Computed values

compound	space group	system	functional	remark	result	observed
BaPbZr2O6	Pm	-	MACE-MPA-0 (machine-learned potential)	without LO-TO splitting	highest phonon wavenumber at q = 0 (without LO–TO splitting) 721 cm-1	-
orthorhombic Sn2AlLiO6	No. 25	-	rigid-ion Morse (force field)	without LO-TO splitting	highest phonon wavenumber at q = 0 (without LO–TO splitting) 813 cm-1	-
orthorhombic Ni3Pt3Pd2	No. 47	-	PBEsol	-	volume per atom 13 Å³ per atom	-
rhombohedral ZrNiO3	No. 148	-	PBEsol	-	maximum spin magnetic moment on a single atom 1.514 μB	-
orthorhombic BeCd3S2Se2	No. 35	-	PBEsol	-	polycrystalline shear modulus in the Voigt-Reuss-Hill approximation 22.27 GPa; isotropic Young's modulus in the Voigt–Reuss–Hill (VRH) scheme 59.73 GPa; ν_VRH 0.341; longitudinal sound speed in the polycrystalline material 4.256 km/s; transverse elastic wave velocity in the polycrystal 2.091 km/s	-
tetragonal Ga2CoMn	No. 123	-	PBE	doubtful: it includes the strain energy of another functional's geometry	formation energy per atom -0.2 eV atom⁻¹	-
tetragonal Co8MoNb3	No. 115	under an applied pressure of 3 GPa	PBE	-	density of states N(E) averaged over approximately EF ± 0.4 eV 1.600 states/eV per atom; spin polarisation near the Fermi level -7.85 %; maximum spin magnetic moment on a single atom 0.384 μB	-
tetragonal Ni2RuTa	No. 123	-	RPBE	-	density of states N(E) averaged over approximately EF ± 0.2 eV 0.899 states/eV per atom; Fermi velocity averaged over the Fermi surface 2.359 10⁵ m/s	-
cubic AlIn3P4	No. 215	+2.4% biaxial strain parallel to (001), zero out-of-plane strain	WC	-	theoretical electronic band gap 0.8 eV	AlIn3P4 (alloy, P63mc): band gap 2.05 eV (nanostructure, 300 K, cathodoluminescence)
trigonal MoHfN2	No. 164	under an applied pressure of 7.5 GPa	PBEsol	doubtful	density of states N(E) averaged over approximately EF ± 0.2 eV 0.254 states/eV per atom	-
K2NiF4-type RuBa2O4	-	-	PBE	-	ρ 6.645 g/cm³; mean nearest-neighbour distance 2.239 angstrom; lattice parameter along the a axis 4.021 angstrom; unit-cell edge length c 13.59 angstrom; average distance from the Ba site to its 9 nearest neighbors 2.821 angstrom	a = 3.99, c = 13.43 Å (powder, X-ray diffraction)
TaAl	P4/mmm	+2% uniaxial strain along [001]	PBE	-	lowest q = 0 optical phonon frequency ν_opt (minus sign if imaginary) 198.2 cm-1	-